Simulation summary

When GaPt2Ca2 in Immm, no. 71 is calculated with HSE06, the lowest zone-center optical phonon frequency (negative if imaginary) is 96.15 cm-1.

When half-Heusler NiVSb (at 2.5 GPa) is calculated with MACE-MPA-0 (machine-learned potential), the lowest zone-center optical phonon frequency (negative if imaginary) is 151.5 cm-1.

We ran PBEsol on Na3O4F in I4/mmm, no. 139 and found that its lowest zone-center optical phonon frequency (negative if imaginary) is -77.56 cm-1.

When h-boron nitride (+3% shear strain between [1-100] and [0001]) is calculated with r2SCAN+rVV10, the lowest zone-center optical phonon frequency (negative if imaginary) is 51.65 cm-1.

When cubic perovskite MoBaO3 in Pm-3m, no. 221 (-0.5% uniaxial strain along [001]) is calculated with HSE06, the lowest zone-center optical phonon frequency (negative if imaginary) is 143.2 cm-1.

When TaTlBa2O6 in Fm-3m, no. 225 is calculated with r2SCAN, the lowest zone-center optical phonon frequency (negative if imaginary) is -86.38 cm-1, the average ε∞ is 4.831, the long-wavelength index of refraction (isotropic average) is 2.198 and the linear birefringence (e-ray index minus o-ray index) is 0.000.

When SrLaAg2Sb2 in P-3m1 (on the lattice of SrLaPd2Sb2) is calculated with PBEsol, the lowest zone-center optical phonon frequency (negative if imaginary) is 50.19 cm-1.

We ran EAM (force field) on PdTiZr in P4/nmm, no. 129 (+1.6% biaxial strain in the (001) plane, other dimensions held) (remark: doubtful: it relaxed to a cell whose proportions differ from the given one's by over 8%) and found that its lowest zone-center optical phonon frequency (negative if imaginary) is 83.10 cm-1.

When ZrYP2 in R-3m, no. 166 is calculated with PBEsol, the lowest zone-center optical phonon frequency (negative if imaginary) is 148.8 cm-1, the phonon resistivity ρph perpendicular to c at T = 300 K is 20.40 μΩ cm, the c-axis ρe-ph at 300 K is 20.11 μΩ cm, the electron-phonon mass enhancement parameter λ is 0.385 and the electron mean free path at 300 K is 7.056 nm.

We ran r2SCAN on lutetium oxysulfide in P-3m1, no. 164 and found that its lowest zone-center optical phonon frequency (negative if imaginary) is 103.8 cm-1, its lattice thermal conductivity at 300 K, averaged over x, y and z is 15.07 W/(m·K), its κL (⊥ c, 300 K) is 17.05 W/(m·K), its c-axis κ_lat at 300 K is 11.12 W/(m·K) and its average κL at 300 K (isotopically pure) is 15.13 W/(m·K).

When yttrium dialuminide in P6/mmm, no. 191 (-1% biaxial strain in the (0001) plane) is calculated with PBEsol, the lowest zone-center optical phonon frequency (negative if imaginary) is 150.3 cm-1.

We ran r2SCAN on nickel metasilicate in R-3, no. 148 (on the lattice of NiGeO3) and found that its lowest zone-center optical phonon frequency (negative if imaginary) is 164.7 cm-1.

We ran MACE-MPA-0 (machine-learned potential) on Ga2Cu2SrBa in P-3m1, no. 164 and found that its lowest zone-center optical phonon frequency (negative if imaginary) is 60.88 cm-1.

When Mn7S3Te4 in Imm2, no. 44 is calculated with MACE-MPA-0 (machine-learned potential) (remark: not the ground state), the lowest zone-center optical phonon frequency (negative if imaginary) is 29.00 cm-1.

When fergusonite lanthanum niobate in C2/c, no. 15 (+2.4% biaxial strain in the (001) plane) is calculated with PBEsol, the lowest zone-center optical phonon frequency (negative if imaginary) is 79.95 cm-1, the average ε∞ is 4.774 and the long-wavelength index of refraction (isotropic average) is 2.185. When unstrained LaNbO4 (C2/c) is measured, the refractive index is 2.087 (at 589 nm, least principal value).

When HfGeSi2O8 in Immm is calculated with PBEsol, the lowest zone-center optical phonon frequency (negative if imaginary) is 27.42 cm-1, the average ε∞ is 4.272, the lattice thermal conductivity at 300 K, averaged over x, y and z is 8.255 W/(m·K), the average κL at 300 K (isotopically pure) is 8.326 W/(m·K) and the long-wavelength index of refraction (isotropic average) is 2.067.

We ran r2SCAN on Cu3Ru2 in I4/mmm, no. 139 and found that its lowest zone-center optical phonon frequency (negative if imaginary) is 88.15 cm-1.

When Mg5Ti3 in Pmmm, no. 47 is calculated with HSE06 (remark: doubtful: it relaxed to a cell whose proportions differ from the given one's by over 8%), the lowest zone-center optical phonon frequency (negative if imaginary) is 108.0 cm-1.

We ran PBEsol on kesterite CZTS and found that its lowest zone-center optical phonon frequency (negative if imaginary) is 76.93 cm-1, its lattice thermal conductivity at 300 K, averaged over x, y and z is 12.42 W/(m·K), its κL (⊥ c, 300 K) is 12.37 W/(m·K), its c-axis κ_lat at 300 K is 12.51 W/(m·K) and its average κL at 300 K (isotopically pure) is 12.67 W/(m·K). In the lab, it shows a thermal conductivity of 4.72 W/(m K) (300 K) and a thermal conductivity of 5.1 W/(m K) (single crystal, 295 K, 3-omega method).

When Zn4SSe2Te in R3m, no. 160 is calculated with PBEsol, the lowest zone-center optical phonon frequency (negative if imaginary) is 37.96 cm-1.

We ran r2SCAN on Zn3HgSeTe3 in P3m1, no. 156 and found that its lowest zone-center optical phonon frequency (negative if imaginary) is 22.36 cm-1.

When Ag2KCsO4 in C2, no. 5 (-3% biaxial strain in the (001) plane) is calculated with r2SCAN, the lowest zone-center optical phonon frequency (negative if imaginary) is 55.17 cm-1, the average ε∞ is 3.829 and the long-wavelength index of refraction (isotropic average) is 1.957.

When SrBaTe2O6 in R-3, no. 148 is calculated with MACE-MPA-0+D3(BJ) (machine-learned potential), the lowest zone-center optical phonon frequency (negative if imaginary) is 74.47 cm-1.

When KCsH2S2 in Pm, no. 6 (+1% biaxial strain in the (100) plane) is calculated with r2SCAN, the lowest zone-center optical phonon frequency (negative if imaginary) is 37.02 cm-1, the average ε∞ is 2.681 and the long-wavelength index of refraction (isotropic average) is 1.637.

When Sc3LaS4 in Pm-3m, no. 221 (+1.5% biaxial strain in the (001) plane) is calculated with PBEsol, the lowest zone-center optical phonon frequency (negative if imaginary) is 88.24 cm-1.

When AlKSeTe in I212121, no. 24 (+2.4% uniaxial strain along [010]) is calculated with r2SCAN, the lowest zone-center optical phonon frequency (negative if imaginary) is 43.07 cm-1, the average ε∞ is 4.660 and the long-wavelength index of refraction (isotropic average) is 2.159.

When CuBa4LiC2O10 in I-42m, no. 121 (+1.5% uniaxial strain along [100]) is calculated with PET-OMAD-S+D3(BJ) (machine-learned potential), the lowest zone-center optical phonon frequency (negative if imaginary) is 68.98 cm-1.

When Au2MgBa in R-3m, no. 166 is calculated with AM05, the lowest zone-center optical phonon frequency (negative if imaginary) is 71.13 cm-1.

When AlB4N5 in I-4, no. 82 is calculated with BEEF-vdW, the lowest zone-center optical phonon frequency (negative if imaginary) is 452.6 cm-1.

We ran r2SCAN on CsAuCdSe2 in Cmme (-0.75% biaxial strain in the (001) plane) and found that its lowest zone-center optical phonon frequency (negative if imaginary) is 34.07 cm-1, its average ε∞ is 5.162 and its long-wavelength index of refraction (isotropic average) is 2.272.

We ran PBEsol on Lu2Ba3Se6 in I4/mmm, no. 139 and found that its lowest zone-center optical phonon frequency (negative if imaginary) is 19.63 cm-1.

When GaNa2F5 in P4/mmm, no. 123 is calculated with r2SCAN, the lowest zone-center optical phonon frequency (negative if imaginary) is -118.0 cm-1, the average ε∞ is 1.820, the long-wavelength index of refraction (isotropic average) is 1.349 and the linear birefringence (e-ray index minus o-ray index) is 0.023.